Calculated properties

Calculations on PtTeICl in P2_1/m, monoclinic with r2SCAN+rVV10 yield a cell volume per atom of 25.9 Å^3/atom. With DFT-r2SCAN, we obtain for η2-CuAl a cell volume per atom of 13.7 Å^3/atom. Measurements on it find a volume of 14.03 Å³/atom (diffraction). With DFT-r2SCAN, we obtain for Ba2Ag2SeSF2 in P4mm a cell volume per atom of 21.8 Å^3/atom. With DFT-r2SCAN, we obtain for Ca3CuAu in C2/m, monoclinic a cell volume per atom of 27.4 Å^3/atom. With DFT-r2SCAN, we obtain for Ga3Al5 in Fmmm, orthorhombic a cell volume per atom of 16.4 Å^3/atom. With r2SCAN+rVV10, we obtain for CsCaTbCl6 in P312, trigonal a cell volume per atom of 35.2 Å^3/atom. Calculations on Ta3WMo in P-1, triclinic with DFT-r2SCAN yield a cell volume per atom of 17.0 Å^3/atom. Calculations on Hf3Ir2AuAl3 in P-62m, hexagonal with DFT-r2SCAN yield a cell volume per atom of 17.4 Å^3/atom. With DFT-r2SCAN, we obtain for Ca2Ru12P7 in P-6, hexagonal a cell volume per atom of 14.2 Å^3/atom. Calculations on KCuScF6 in C2, monoclinic with DFT-r2SCAN yield a cell volume per atom of 16.0 Å^3/atom. Calculations on MgZn3Ga in P21/m with DFT-r2SCAN yield a cell volume per atom of 16.8 Å^3/atom. Calculations on Sc5Ni4Al in P4/mmm, tetragonal with DFT-r2SCAN yield a cell volume per atom of 16.4 Å^3/atom. Calculations on CuAu3Al in C2/m, monoclinic with DFT-r2SCAN yield a cell volume per atom of 16.1 Å^3/atom. Calculations on PbFe3O(PO4)3 in P2_1/m, monoclinic with r2SCAN+U yield a cell volume per atom of 12.5 Å^3/atom. Calculations on Ba3CeMgS6 in R-3c, rhombohedral with r2SCAN+rVV10 yield a cell volume per atom of 26.2 Å^3/atom. Calculations on ScRh6GeP3 in P-6, hexagonal with DFT-r2SCAN yield a cell volume per atom of 14.4 Å^3/atom. Calculations on Pd6Al2Ge in P4_2/mnm, tetragonal with DFT-r2SCAN yield a cell volume per atom of 14.5 Å^3/atom. With DFT-r2SCAN, we obtain for ZrMnGa5 in P4/mmm, tetragonal a cell volume per atom of 16.6 Å^3/atom. Calculations on Ca2Cu3AgSn4 in P-4m2 with DFT-r2SCAN yield a cell volume per atom of 21.8 Å^3/atom. Calculations on Cu6InO8Cl in Fm-3m, cubic with DFT-r2SCAN yield a cell volume per atom of 11.8 Å^3/atom. Calculations on Cs4KAg3F12 in I4/mmm with DFT-r2SCAN yield a cell volume per atom of 18.5 Å^3/atom. With DFT-r2SCAN, we obtain for SrRh2Ge2 in I4/mmm, tetragonal a cell volume per atom of 19.1 Å^3/atom. Calculations on Co2Ta11Se8 in Pnnm with DFT-r2SCAN yield a cell volume per atom of 19.3 Å^3/atom. Calculations on LiCuPdO4 in Imma, orthorhombic with DFT-r2SCAN yield a cell volume per atom of 10.4 Å^3/atom. With DFT-r2SCAN, we obtain for IrPdSb in P4/nmm, tetragonal a cell volume per atom of 17.9 Å^3/atom. Calculations on SrTeS2 in C2/c, monoclinic with r2SCAN+rVV10 yield a cell volume per atom of 28.1 Å^3/atom. Calculations on Sr2YCu2CoO7 in Ima2, orthorhombic with r2SCAN+U yield a cell volume per atom of 12.9 Å^3/atom. Experimentally, it has a volume of 12.93 Å³/atom (diffraction). With DFT-r2SCAN, we obtain for SrAu2InGa in P4/nmm, tetragonal a cell volume per atom of 23.3 Å^3/atom. Calculations on LaIrPH in P4/nmm, tetragonal with DFT-r2SCAN yield a cell volume per atom of 16.4 Å^3/atom. With r2SCAN+U, we obtain for Ca2Fe2O5 in Ima2, orthorhombic a cell volume per atom of 12.4 Å^3/atom. Measurements on Ca2Fe2O5 (Pnma) find a volume of 12.46 Å³/atom (300 K, diffraction). Calculations on YIn2 in I4_1/amd, tetragonal with DFT-r2SCAN yield a cell volume per atom of 25.4 Å^3/atom. Calculations on MgZr6Rh5 in Immm, orthorhombic with DFT-r2SCAN yield a cell volume per atom of 18.3 Å^3/atom.